Task: estimate the PBE result for rock-salt CdS.
Answer: density 5.786 g/cm³, mean distance to the nearest neighbour 2.747 Å, lattice constant a 5.494 Å and mean distance from the Cd site to its 6 nearest neighbours 2.747 Å
Experimentally, it has a = 5.464 Å (powder). Experimentally, CdS (greenockite, P63mc) has a density of 4.8261 g/cm³ (X-ray).

Task: estimate the r²SCAN result for Sc₃C₂F [P-3m1] (P3m1-type order, 17% pairs of dissimilar atoms).
Answer: density 3.669 g/cm³, mean distance to the nearest neighbour 2.329 Å, lattice constant a 3.277 Å and lattice constant c 17.31 Å

Task: estimate the PBEsol result for ZrTiC₂ [Pmmn].
Answer: density 6.039 g/cm³, mean distance to the nearest neighbour 2.182 Å, lattice constant a 3.274 Å, lattice constant b 4.820 Å, lattice constant c 5.685 Å and mean distance from the C site to its 8 nearest neighbours 2.289 Å

Q: What does r²SCAN give for Zr₂TiTaSi₄ [Pmm2]?
A: The density is 6.440 g/cm³, the mean distance to the nearest neighbour is 2.619 Å, the lattice constant a is 3.680 Å, the lattice constant b is 7.516 Å, the lattice constant c is 4.881 Å and the mean distance from the Ta site to its 6 nearest neighbours is 2.624 Å.

Task: estimate the PBEsol result for In₃ScO₆ [R32].
Answer: density 6.504 g/cm³, mean distance to the nearest neighbour 2.098 Å, lattice constant a 5.447 Å and lattice constant c 28.94 Å

Q: What does r²SCAN give for Ti₂NiSi₆ [I4/mmm]?
A: The density is 3.942 g/cm³, the mean distance to the nearest neighbour is 2.434 Å, the lattice constant a is 3.535 Å, the lattice constant c is 21.77 Å and the mean distance from the Ti site to its 8 nearest neighbours is 2.638 Å.

Task: estimate the PBEsol result for Gd₂O₃ [P-4m2].
Answer: density 7.574 g/cm³, mean distance to the nearest neighbour 2.285 Å, lattice constant a 3.784 Å, lattice constant c 5.549 Å and shortest distance from Gd to another atom 2.240 Å
Experiment gives Gd2O3 (Ia-3) a density of 7.41 g/cm³ (288 to 298 K).

Task: estimate the PBE result for ZrGeO₄ [I-4m2].
Answer: density 4.916 g/cm³, mean distance to the nearest neighbour 1.952 Å, lattice constant a 3.859 Å, lattice constant c 10.34 Å and mean distance from the Zr site to its 6 nearest neighbours 2.091 Å

Q: What does PBEsol give for Sr3HfZr2O9 [Cmmm]?
A: The density is 6.072 g/cm³, the mean distance to the nearest neighbour is 2.230 Å, the lattice constant a is 5.828 Å, the lattice constant b is 17.48 Å, the lattice constant c is 4.121 Å and the mean distance from the Sr site to its first shell of neighbours is 2.913 Å.

Q: What does r²SCAN give for ScAlN₂ [R-3m]?
A: The density is 4.213 g/cm³, the mean distance to the nearest neighbour is 2.127 Å, the lattice constant a is 3.032 Å, the lattice constant c is 29.69 Å and the mean distance from the Al site to its 6 nearest neighbours is 2.089 Å.

Q: What does r²SCAN give for GeHfO₄ [P321]?
A: The density is 4.088 g/cm³, the mean distance to the nearest neighbour is 1.817 Å, the lattice constant a is 5.413 Å, the lattice constant c is 10.09 Å and the mean distance from the Hf site to its 4 nearest neighbours is 1.930 Å.

Q: What does PBE give for NiFe [R-3m]?
A: The density is 8.388 g/cm³, the mean distance to the nearest neighbour is 2.517 Å, the lattice constant a is 2.517 Å, the lattice constant c is 12.40 Å and the shortest distance from Ni to another atom is 2.517 Å.
Experiment gives NiFe (tetrataenite, P4/mmm) a density of 8.275 g/cm³ (calculated from cell).